Computed values

At the DFT (PBE) level, CdMgS2 (R3m) (+1.5% biaxial strain in the (0001) plane) shows a volume of 25.0 Å³/atom.

According to DFT (PBEsol), LaPd₃B (Pm3̄m) (4 GPa) has a volume of 16.0 Å³/atom. Experiment gives LaPd3B (Pm-3m) at ambient pressure a volume of 15.13 Å³/atom (diffraction).

At the PBE+D3(BJ) level, Nb2W2S7Se (P3m1) (+3% uniaxial strain along [1-100]) shows a volume of 18.6 Å³/atom.

According to PET-OMAD-S (machine-learned potential), Li₂Au (R3m) has a volume of 16.4 Å³/atom.